Q: What does r2SCAN meta-GGA give for rhombohedral Mg7Se3Te4 [R3m]?
A: The formation energy from the elements is -1.21 eV atom⁻¹.

Task: estimate the DFT (PBEsol) result for hexagonal AlCd3B8 [P6/mmm] (remark: without LO-TO splitting).
Answer: highest phonon wavenumber at q = 0 (without LO–TO splitting) 869 cm⁻¹

Q: What does DFT (PBEsol) give for cubic AgAuNi2 [Fm-3m]?
A: The density of states within about 0.2 eV of the Fermi energy is 1.375 states/eV per atom, the mean Fermi speed is 1.955 10⁵ m/s, the spin polarisation of the electronic states near the Fermi level is -48.13 %, the Hill-averaged shear modulus GH is 40.75 GPa, the Young's modulus E in the Hill approximation is 113.6 GPa and the elastic tensor component C11 is 185.7 GPa.

Task: estimate the DFT (PBEsol) result for C40 TaSi2.
Answer: density of states within about 0.2 eV of the Fermi energy 0.364 states/eV per atom

Q: What does r2SCAN meta-GGA give for monoclinic CdAg2SiSe2Te2 [C2]?
A: The Hill-averaged shear modulus GH is 14.48 GPa, the Young's modulus E in the Hill approximation is 39.31 GPa, the Poisson's ratio (Hill) is 0.358, the longitudinal wave velocity of the polycrystalline aggregate is 3.413 km/s and the S-wave velocity of the polycrystalline material is 1.606 km/s.

Q: What does DFT (PBEsol) give for orthorhombic TlRbGeCl5Br [Imm2]?
A: The calculated band gap Eg is 1.45 eV.

Q: What does HSE06 hybrid DFT give for cubic AlCr3 [Pm-3n]?
A: The softest optical mode frequency at q = 0 (negative if unstable) is 161.5 cm⁻¹.

Q: What does HSE06 hybrid DFT give for GeS2 [I-42d] (at 2 GPa)?
A: The calculated lowest direct band-gap energy E_dir is 3.867 eV.

Q: What does HSE06 hybrid DFT give for trigonal Mo6B2Ge [P312]?
A: The longitudinal wave velocity of the polycrystalline aggregate is 6.024 km/s, the S-wave velocity of the polycrystalline material is 3.068 km/s and the Debye temperature derived from elastic moduli is 416.9 K.

Task: estimate the rVV10 result for monoclinic W4S5Se3 [Pm].
Answer: calculated density 7.784 g/cm^3, avg. NN distance rNN 2.479 angstrom, lattice parameter a 5.929 angstrom, lattice parameter b 3.288 angstrom, length of lattice vector c 12.40 angstrom and angle between the a and c axes of the conventional cell 90.40 °

Task: estimate the rMS-RPBEl result for monoclinic ZnMg3Ge4O12 [C2] (remark: doubtful: it includes the strain energy of another functional's geometry).
Answer: formation energy from the elements -1.87 eV atom⁻¹

Q: What does SG4 give for InAlTe2 [I4/mcm] (remark: without LO-TO splitting)?
A: The highest phonon wavenumber at q = 0 (without LO–TO splitting) is 327 cm⁻¹.

Task: estimate the PET-OMAD-S (machine-learned potential) result for tetragonal Ga5N4As [I-4m2].
Answer: Hill-averaged shear modulus GH 64.23 GPa, Young's modulus E in the Hill approximation 167.6 GPa, elastic tensor component C11 227.4 GPa, elastic tensor component C12 88.93 GPa, elastic tensor component C13 114.8 GPa and elastic tensor component C33 197.3 GPa

Q: What does HSE06 hybrid DFT give for TaPt6Sn [P4/mmm]?
A: The calculated band gap Eg is 0.00 eV.

Task: estimate the DFT (PBEsol) result for trigonal Mg5CaAs4 [P-3m1] (remark: doubtful).
Answer: low-frequency dielectric constant 19.3

Q: What does HSE03 give for tetragonal B3As2Sb [I-4m2] (shear strain of +4.5% between the [001] and [110] directions)?
A: The calculated lowest direct band-gap energy E_dir is 1.259 eV.

Task: estimate the HSE06 hybrid DFT result for MgTa2C [P63/mmc].
Answer: density of states within about 0.2 eV of the Fermi energy 0.222 states/eV per atom

Task: estimate the r2SCAN meta-GGA result for tetragonal BiCa4Te2Br [I4/mmm] (pressurized to 0.5 GPa) (remark: without LO-TO splitting).
Answer: highest phonon wavenumber at q = 0 (without LO–TO splitting) 183 cm⁻¹

Task: estimate the BEEF-vdW result for NiPt2 [I4/mmm].
Answer: magnetic moment per atom 0.52 μ_B/atom

Measurements on unstrained HgS (P3221) find a band gap of 2.0 eV.
Task: estimate the HISS result for α-HgS (shear strain of +0.75% between the [0001] and [1-100] directions).
Answer: calculated lowest direct band-gap energy E_dir 3.032 eV

Task: estimate the DFT (PBEsol) result for cubic GaMg7 [Fm-3m] (remark: without LO-TO splitting).
Answer: highest phonon wavenumber at q = 0 (without LO–TO splitting) 276 cm⁻¹

Q: What does HSE06 hybrid DFT give for Cs2BaSrCl6 [P4/m]?
A: The formation energy from the elements is -2.47 eV atom⁻¹.

Q: What does DFT (PBEsol) give for trigonal InGaAsN [P3m1]?
A: The Hill-averaged shear modulus GH is 29.98 GPa, the Young's modulus E in the Hill approximation is 80.17 GPa, the elastic tensor component C11 is 113.0 GPa, the elastic tensor component C12 is 59.43 GPa, the elastic tensor component C13 is 55.69 GPa and the elastic tensor component C33 is 184.0 GPa.

Task: estimate the SevenNet-0+D3(BJ) (machine-learned potential) result for orthorhombic PNO2F6 [Cmmm] (pressurized to 0.5 GPa).
Answer: softest optical mode frequency at q = 0 (negative if unstable) 29.46 cm⁻¹

Q: What does MS-B86bl give for CsCuC2 [P42/mmc] (+1.5% uniaxial strain along [110], other dimensions held)?
A: The E_strain is 1.282 meV atom⁻¹ and the stress along the uniaxial loading direction (positive for tension) is 1.056 GPa.

Task: estimate the HISS result for cubic ZnCu2Ni [Fm-3m].
Answer: density of states within about 0.2 eV of the Fermi energy 0.282 states/eV per atom, mean Fermi speed 11.48 10⁵ m/s, elastic tensor component C11 136.8 GPa, elastic tensor component C12 145.1 GPa and elastic tensor component C44 104.3 GPa

Task: estimate the r2SCAN meta-GGA result for L10 PdAg (superlattice with 1/1 periodicity).
Answer: calculated density 11.12 g/cm^3, avg. NN distance rNN 2.816 angstrom, lattice parameter a 2.816 angstrom, length of lattice vector c 4.034 angstrom, mean nearest-neighbour (NN) distance of silver for a coordination number of 12 2.828 angstrom and mean nearest-neighbour (NN) distance of palladium for a coordination number of 12 2.828 angstrom

Task: estimate the DFT (PBEsol) result for cubic PdK2H6 [Fm-3m].
Answer: calculated lowest direct band-gap energy E_dir 3.427 eV

Q: What does MACE-MPA-0 (machine-learned potential) give for cubic Sc6Mg2C [Fm-3m]?
A: The Hill-averaged shear modulus GH is 27.63 GPa, the Young's modulus E in the Hill approximation is 71.52 GPa, the elastic tensor component C11 is 74.57 GPa, the elastic tensor component C12 is 49.72 GPa, the elastic tensor component C44 is 46.78 GPa and the Poisson's ratio (Hill) is 0.294.

When unstrained NbC0.5 (alloy, orthorhombic) is measured, the band gap is 0 eV (a metal, no gap).
Task: estimate the r2SCAN meta-GGA result for trigonal Nb2C [P-3m1] (-3.6% uniaxial deformation along [0001], cell otherwise fixed).
Answer: calculated band gap Eg 0.00 eV

Q: What does PET-OMat-S (machine-learned potential) give for rhombohedral Co3La2Ge [R-3m]?
A: The bulk modulus B0 is 97 GPa.

Task: estimate the r2SCAN meta-GGA result for rhombohedral La2NCl [R-3m].
Answer: density of states within about 0.2 eV of the Fermi energy 0.273 states/eV per atom, mean Fermi speed 3.970 10⁵ m/s, isotropically averaged Drude plasma energy 2.545 eV, intraband plasma frequency ωp (E ∥ ab) 3.058 eV, free-carrier plasma energy in the c direction 0.856 eV and product of resistivity and electron mean free path, averaged over directions 41.13 10⁻¹⁶ Ω m²